Computed values

PBE+D3(BJ) run on hexagonal SbVAs2F2 in P-6m2 finished: ΔHf = -0.73 eV per atom
PBE0@PBE run on orthorhombic sodium hydroxide (NaOH) in Pbcm finished: computed direct band gap = 6.047 eV
r2SCAN run on orthorhombic calcium chromium oxide (Ca2Cr2O5) in Pbam (remark: not the ground state) finished: V/N = 11.6 Å^3/atom
PBE+D3(BJ) run on monoclinic WMoS2Se2 in Cm finished: directionally averaged hole effective mass (harmonic mean) = 0.767 m_e
r2SCAN run on α-MnTe in P63/mmc, no spin finished: computed E_gap = 0.00 eV [observed: MnTe (P63/mmc): band gap = 1.3 eV (roughly, an indirect gap, at liquid-helium temperature, on a bulk sample)]
optB86b-vdW run on orthorhombic titanium molybdenum silicide (Ti3MoSi8) in C222 finished: density of states within about 0.4 eV of the Fermi energy = 0.350 states/eV per atom
PBE run on tetragonal sodium aluminium hydride (NaAlH4) in I-4m2 (remark: doubtful) finished: effective mass of electrons = 0.49 m_e
r2SCAN run on tetragonal PZT 50/50 (Pb2ZrTiO6) in P4/mmm (remark: doubtful) finished: effective mass of electrons = 0.82 m_e
PET-OMAD-S (machine-learned potential) run on Cd2STe in P3m1, +0.75% biaxial strain in the (0001) plane finished: lowest optical-branch frequency at the BZ center (negative for an imaginary mode) = 31.19 cm⁻¹
CHGNet 0.3.0 (machine-learned potential) run on ε-bismuth trioxide, +0.5% biaxial strain parallel to (100) finished: E(ε) − E(0) = 0.121 meV per atom, avg. in-plane stress (+ = tension) = 0.225 GPa
CHGNet 0.3.0 (machine-learned potential) run on rhombohedral In2Al2PAs3 in R3m, -2.4% equibiaxial strain in (11-20), other strain components zero finished: E(ε) − E(0) = 8.240 meV per atom, avg. in-plane stress (+ = tension) = -2.786 GPa
r2SCAN+D3(BJ) run on trigonal lutetium copper indium oxide (LuCu2InO4) in P-3m1 finished: effective mass of electrons = 0.51 m_e
PET-MAD-S 1.6 (machine-learned potential) run on beta-silicon nitride, +1% equibiaxial strain in (10-10), other strain components zero finished: E(ε) − E(0) = 3.660 meV per atom, avg. in-plane stress (+ = tension) = 5.503 GPa
r2SCAN run on tetragonal gadolinium ruthenium silicide (GdRu2Si2) in I4/mmm finished: ΔHf = -0.93 eV per atom
HSE06@PBE run on hexagonal caesium antimonide (Cs3Sb) in P6_3/mmc finished: computed direct band gap = 0.798 eV [observed: Cs3Sb (alloy, Fd-3m): band gap = 1.6 eV (300 K)]
PBE+U run on orthorhombic Gd-Pt-Zn compound GdPtZn in Pnma finished: max. atomic spin moment ms = 6.910 μ_B